DFT results

Compound & Symmetry & Case & observed & Method & Remark & Result \\
\hline
rhombohedral CH$_6$BF$_4$N$_3$ & R3m & at 6 GPa & - & PBEsol+D3(BJ) & - & harmonic average of the effective mass of holes over crystal directions 2.594 m_0 \\
C7H5NO5 & P-1 & - & - & rVV10 & - & harmonic average of the effective mass of holes over crystal directions 2.857 m_0 \\
Cs3K2AuP2 & R-3m & - & - & DFT-PBEsol & doubtful & harmonic average of the effective mass of holes over crystal directions 0.989 m_0 \\
C2H12B2N2 & P21/c & - & - & rVV10 & - & harmonic average of the effective mass of holes over crystal directions 1.989 m_0 \\
C6H12N2S4 & P-1 & at 2 GPa & - & HISS & doubtful & harmonic average of the effective mass of holes over crystal directions 1.489 m_0 \\
rhombohedral Hf$_3$Si$_3$N$_8$ & R3 & +3% isotropic strain within the (0001) plane & - & DFT-PBEsol & - & harmonic average of the effective mass of holes over crystal directions 1.661 m_0; E$_{strained}$ − E$_{unstrained}$ 17.65 meV atom⁻¹; average of the two in-plane principal stresses (tension taken as positive) 7.548 GPa \\
trigonal Nb$_6$Ti$_7$Li$_2$O$_{30}$ & P3 & - & - & DFT-HSE06 & doubtful & harmonic average of the effective mass of holes over crystal directions 2.913 m_0 \\
monoclinic Cd$_4$Mg$_2$Se$_2$S$_3$Te & Cm & sheared by +5.4% between the [100] and [010] axes & - & DFT-PBEsol & - & harmonic average of the effective mass of holes over crystal directions 0.360 m_0; E$_{strained}$ − E$_{unstrained}$ 4.426 meV atom⁻¹; shear stress 0.982 GPa \\
rhombohedral ZrAl$_2$BaO$_6$ & R-3 & - & - & DFT-PBEsol & doubtful & harmonic average of the effective mass of holes over crystal directions 2.120 m_0 \\
cubic SnSrO$_3$ & Pm-3m & -1.5% isotropic strain within the (111) plane & - & SG4 & doubtful & harmonic average of the effective mass of holes over crystal directions 0.997 m_0 \\
AuAlTiSe4 & I-4 & - & - & DFT (LDA) & - & harmonic average of the effective mass of holes over crystal directions 0.549 m_0; median of the optical transition energies 2.675 eV \\
monoclinic AlGa$_2$ScN$_4$ & Pm & at 4 GPa & - & DFT-PBEsol & doubtful & harmonic average of the effective mass of holes over crystal directions 1.146 m_0 \\
monoclinic C$_4$O$_2$S$_4$ & P2$_1$/c & - & - & r2SCAN+D3(BJ) & - & harmonic average of the effective mass of holes over crystal directions 3.324 m_0 \\
triclinic C$_6$H$_{10}$BrNPbS$_2$ & P-1 & - & - & HSE06+D3 & doubtful & harmonic average of the effective mass of holes over crystal directions 2.433 m_0 \\
tetragonal Cu$_2$MgF$_{12}$ & P-4m2 & at 0.5 GPa & - & r2SCAN+rVV10 & - & harmonic average of the effective mass of holes over crystal directions 1.878 m_0 \\
triclinic Sn$_3$Ba$_8$GeP$_8$ & P1 & - & - & DFT-r2SCAN & doubtful & harmonic average of the effective mass of holes over crystal directions 0.660 m_0 \\
thoreaulite (SnTa$_2$O$_6$) & - & -3% isotropic strain within the (010) plane & - & DFT-r2SCAN & - & harmonic average of the effective mass of holes over crystal directions 1.015 m_0; E$_{strained}$ − E$_{unstrained}$ 15.82 meV atom⁻¹; average of the two in-plane principal stresses (tension taken as positive) -6.662 GPa \\
triclinic C$_{16}$H$_4$Cl$_4$N$_4$ & P-1 & -0.5% isotropic strain within the (010) plane & - & r2SCAN+D3(BJ)-ATM & doubtful & harmonic average of the effective mass of holes over crystal directions 1.531 m_0 \\
trigonal FeRbO$_6$I & P312 & - & - & SCAN & doubtful & harmonic average of the effective mass of holes over crystal directions 3.615 m_0 \\
triclinic C$_2$H$_6$N$_{10}$S$_2$ & P-1 & - & - & DFT (LDA) & - & harmonic average of the effective mass of holes over crystal directions 1.569 m_0 \\
monoclinic Hg$_2$Sn$_4$S$_3$Te$_3$ & Pm & - & - & r2SCAN+rVV10 & - & harmonic average of the effective mass of holes over crystal directions 0.370 m_0 \\
trigonal NiPt$_2$Zr$_3$Ge$_3$ & P3m1 & cell parameters taken from Ti$_3$Pt$_2$NiGe$_3$ & - & r2SCAN-L & - & harmonic average of the effective mass of holes over crystal directions 0.565 m_0 \\
orthorhombic CdK$_2$SiTe$_4$ & Fmm2 & +0.75% isotropic strain within the (010) plane & - & r2SCAN+rVV10 & - & harmonic average of the effective mass of holes over crystal directions 0.627 m_0; E$_{strained}$ − E$_{unstrained}$ 0.594 meV atom⁻¹; average of the two in-plane principal stresses (tension taken as positive) 0.383 GPa \\
cubic WZnBa$_2$O$_6$ & Fm-3m & - & - & r2SCAN+rVV10 & doubtful & harmonic average of the effective mass of holes over crystal directions 0.832 m_0 \\
monoclinic C$_3$Cl$_3$N$_3$ & C2/c & at 8 GPa & - & r2SCAN+D4 & - & harmonic average of the effective mass of holes over crystal directions 1.231 m_0 \\
triclinic C$_{12}$H$_{16}$NiO$_2$S$_8$ & P-1 & - & - & rVV10 & doubtful & harmonic average of the effective mass of holes over crystal directions 1.748 m_0 \\
Al$_2$MgO$_4$ spinel & Fd-3m & -1.5% (110) biaxial strain, out-of-plane dimension fixed & - & DFT-PBEsol & - & harmonic average of the effective mass of holes over crystal directions 2.064 m_0; E$_{strained}$ − E$_{unstrained}$ 6.815 meV atom⁻¹; average of the two in-plane principal stresses (tension taken as positive) -7.399 GPa \\
K3AsS4 & I-43m & - & - & DFT-PBEsol & - & harmonic average of the effective mass of holes over crystal directions 1.437 m_0; C$_{11}$ 40.15 GPa; C$_{12}$ 6.10 GPa; C$_{44}$ -3.42 GPa \\
C2H4N2O2 & P21/c & at 6 GPa & - & rVV10 & doubtful & harmonic average of the effective mass of holes over crystal directions 2.507 m_0 \\
layered CrLiO$_2$ & - & - & ordered moment 2.68 μB (for Cr, neutron diffraction) & PBEsol+U & not the ground state & harmonic average of the effective mass of holes over crystal directions 2.855 m_0; largest local magnetic moment (spin contribution) 2.516 Bohr magnetons \\
monoclinic C$_{18}$H$_{16}$S$_2$ & P2$_1$/c & at 4.5 GPa & - & r2SCAN+rVV10 & doubtful & harmonic average of the effective mass of holes over crystal directions 2.511 m_0 \\
monoclinic Sn$_2$MgI$_6$ & C2/m & - & - & DFT (LDA) & - & harmonic average of the effective mass of holes over crystal directions 1.085 m_0 \\